First-principles data

With r2SCAN + SOC, we obtain for C30H18N4O6 [P1, triclinic] a r2SCAN gap with the coupling of 1.92 eV.

With r2SCAN + SOC, we obtain for CeSbO4Cl [C2/m] a r2SCAN gap with the coupling of 1.57 eV.

With r2SCAN + SOC, we obtain for Sn2P2S6 [Pc] a r2SCAN gap with the coupling of 2.34 eV.

Calculations on CuAsS2 [Pnma] with r2SCAN + SOC yield a r2SCAN gap with the coupling of 0.49 eV.

Calculations on K4GeP4S12 [C2/c, monoclinic] with r2SCAN + SOC yield a r2SCAN gap with the coupling of 2.45 eV. When K4GeP4S12 (monoclinic) is measured, the band gap is 3.0 eV (single crystal).

With r2SCAN + SOC, we obtain for C4H12BrN [P4/nmm, tetragonal] a r2SCAN gap with the coupling of 5.28 eV.

Calculations on Zn3CdSe4 [Amm2, orthorhombic] with r2SCAN + SOC yield a r2SCAN gap with the coupling of 1.41 eV. In the lab, Zn3CdSe4 (alloy, F-43m) shows a band gap of 2.46 eV (film, 15 K, photoluminescence).

Calculations on C7H13NO2 [P-1, triclinic] with r2SCAN + SOC yield a r2SCAN gap with the coupling of 5.41 eV.

With r2SCAN + SOC, we obtain for C4H12FeN10S4 [P-1, triclinic] a r2SCAN gap with the coupling of 2.03 eV.

Calculations on PaLiAsN [P4/nmm, tetragonal] with r2SCAN + SOC yield a r2SCAN gap with the coupling of 0.17 eV.

Calculations on HZO [P21, monoclinic] with r2SCAN + SOC yield a r2SCAN gap with the coupling of 4.55 eV.

Calculations on C8H7FO3 [C2, monoclinic] with r2SCAN + SOC yield a r2SCAN gap with the coupling of 3.71 eV.